PBE+D3(BJ) gives Sb₄S₂TeSeI₄ (Pm, no. 6) (2/2 superlattice) a V/N of 30.8 Å³ per atom.

GFN1-xTB (tight binding) predicts that Ga4SbAs3 (P3m1) has a V/N of 25.3 Å³ per atom.

PBEsol+D3(BJ) predicts that cubic LaAlO₃ has a V/N of 10.5 Å³ per atom. When LaAlO3 (Pm-3m) is measured, the volume is 11.11 Å³/atom (diffraction).

PET-MAD-S 1.6 (machine-learned potential) gives SiC₃ (P4̄m2, no. 115) a V/N of 8.0 Å³ per atom.

GFN1-xTB (tight binding) gives Al₂PAs (P4̄m2, no. 115) a V/N of 21.5 Å³ per atom.

MACE-MPA-0 (machine-learned potential) predicts that PbSnSTe (Pm, no. 6) (1/1 superlattice) has a V/N of 32.5 Å³ per atom.

PET-OMat-S (machine-learned potential) gives TaTiB4 (P6/mmm) (2 + 2 superlattice) a V/N of 8.9 Å³ per atom.

PET-MAD-S 1.6 (machine-learned potential) gives SnTiSi₂Ge₄ (P222₁, no. 17) (2/2 superlattice) a V/N of 24.1 Å³ per atom.

MACE-MPA-0 (machine-learned potential) predicts that MoFe (Pm3̄m, no. 221) (1/1 superlattice) has a V/N of 13.4 Å³ per atom.

DFT (r2SCAN) gives chalcopyrite GaAgSe₂ (I4̄2d, no. 122) a V/N of 24.9 Å³ per atom. In experiments on it, the volume is 24.26 Å³/atom (diffraction).

PBE+D3 gives InAlP2 (Pmc21) a V/N of 23.1 Å³ per atom.

DFT (PBEsol) gives MgLiNaGeO₄ (C2/m, no. 12) (2/2 superlattice) a V/N of 9.7 Å³ per atom.

GFN1-xTB (tight binding) gives Ga2PAs (Pmn21) a V/N of 23.2 Å³ per atom.

MACE-MPA-0 (machine-learned potential) gives NbTaCN (Pmm2, no. 25) (2/2 superlattice) a V/N of 11.3 Å³ per atom.

r2SCAN+D3(BJ) predicts that NbMoSe2S2 (Cm) (1 + 1 superlattice) has a V/N of 19.6 Å³ per atom.

CHGNet 0.3.0 (machine-learned potential) predicts that Ba₂TeSe (P4/nmm, no. 129) (4/4 superlattice) has a V/N of 41.3 Å³ per atom.

MACE-MPA-0 (machine-learned potential) predicts that V₂Ni (Fm3̄m, no. 225) has a V/N of 14.6 Å³ per atom.

DFT (LDA) gives HgCd₃SeSTe₂ (P3m1, no. 156) (2/2 superlattice) a V/N of 29.8 Å³ per atom.

DFT (PBEsol) predicts that NaLiBi2Te4 (I-4m2) (1 + 1 superlattice) has a V/N of 30.2 Å³ per atom.

PET-OMat-S (machine-learned potential) gives Al₄NiRhRuCu (Pm, no. 6) (2/2 superlattice) a V/N of 13.1 Å³ per atom.

MACE-MPA-0 (machine-learned potential) gives GaAlPt₂Hf₄ (Pmmm, no. 47) (2/2 superlattice) a V/N of 18.3 Å³ per atom.

DFT (PBEsol) predicts that Sn₂KCsP₂ (P3m1, no. 156) (2/2 superlattice) has a V/N of 30.6 Å³ per atom.

SevenNet-l3i5+D3(BJ) (machine-learned potential) predicts that Zr₂SSe₃ (P3m1, no. 156) has a V/N of 24.0 Å³ per atom.

SevenNet-0 (machine-learned potential) gives AlInNSb (P3m1, no. 156) a V/N of 22.0 Å³ per atom.

DFT (r2SCAN) gives wurtzite AlSb a V/N of 29.6 Å³ per atom. Experimentally, AlSb (F-43m) has a volume of 28.86 Å³/atom (diffraction).

DFT (PBEsol) gives AlIn₃P₂Sb₂ (Pmm2, no. 25) a V/N of 28.3 Å³ per atom.

DFT (PBE) predicts that NiPtPdTiSi₄ (Pm, no. 6) (1/1 superlattice) has a V/N of 14.8 Å³ per atom.

DFT (LDA) predicts that GeS₂ (Ibam, no. 72) has a V/N of 23.7 Å³ per atom. As measured, GeS2 (I-42d) has a volume of 22.88 Å³/atom (diffraction).

PET-OMAD-S (machine-learned potential) gives TaSb2 (C2/m) a V/N of 22.1 Å³ per atom.

SevenNet-0+D3(BJ) (machine-learned potential) gives GaAlN₂ (P3m1, no. 156) (4/4 superlattice) a V/N of 10.9 Å³ per atom.

DFT (LDA) gives Sn₂MgBr₆ (P3̄1m, no. 162) a V/N of 29.4 Å³ per atom.

DFT (PBEsol) gives PbSnGe₂P₂As₂ (Cm, no. 8) (1/1 superlattice) a V/N of 21.3 Å³ per atom.